Simulation summary

We ran r2SCAN0 on O'3-NaNiO2 (space group C2/m) and found that its volume per atom is 9.6 Å^3/atom. Experiment gives it a volume of 9.98 Å³/atom (diffraction).